formula	symmetry	case	experimental value	theory	remark	result
PbMgSnSe3	Imm2	-	-	revTPSS	-	E_f -0.8 eV/atom
rhombohedral InGa₅AlSb₇	R3m	-	-	PET-OMat-S+D3(BJ) (machine-learned potential)	-	E_f -0.1 eV/atom
trigonal Ga₂AlN₂P	P3m1	+2% biaxial strain in the (11-20) plane, other dimensions held	-	r²SCAN	doubtful	room-temperature resistivity 33 μΩ·cm
rhombohedral BaLa₂ZrO₆	R3	-	-	r²SCAN	-	effective mass of electrons 0.65 m_0
cubic Ni₆Zn₂C	Fm3̄m	-	-	GGA-PBEsol	-	calculated electronic band gap 0.0 eV
monoclinic Pb₂BiNbO₆	C2/m	-	-	r2SCAN+rVV10	-	volume 15 Å^3/atom
InBSb2	P-4m2	-	-	GGA-PBEsol	-	bulk modulus B 62 GPa
orthorhombic Nb₂AuB₂	Cmmm	-	-	GGA-PBEsol	-	lowest Γ-point phonon frequency excluding acoustic modes (imaginary reported as negative) 104.2 cm^-1
tetragonal silver indium selenide	-	+1.5% biaxial strain in the (110) plane	unstrained AgInSe2 (I-42d): volume = 27.00 Å³/atom (diffraction)	PET-OMat-S (machine-learned potential)	-	volume 29 Å^3/atom
τ-manganese aluminum	P4/mmm	-	MnAl (τ, P4/mmm): ordered moment = 1.94 μB (for Mn)	rev-vdW-DF2	-	density of states within about 0.2 eV of the Fermi energy 0.558 states/eV per atom; average Fermi velocity 4.535 10⁵ m/s; spin polarisation in the vicinity of the Fermi level -39.46 %; maximum site-projected spin moment 2.257 μ_B
triclinic Rb₂AsPS₄	P1	-	-	MACE-MPA-0 (machine-learned potential)	-	E_f -0.7 eV/atom
orthorhombic NbPt₂	Immm	+2% uniaxial strain along [010]	-	optB86b-vdW	-	calculated electronic band gap 0.0 eV